How well do first-principles methods describe C4H12O10Sr (P-1)?

Volume. Calculations give 9.03 Å³/atom with r2SCAN+rVV10. Measurements give 9.45 Å³/atom (298 K, diffraction).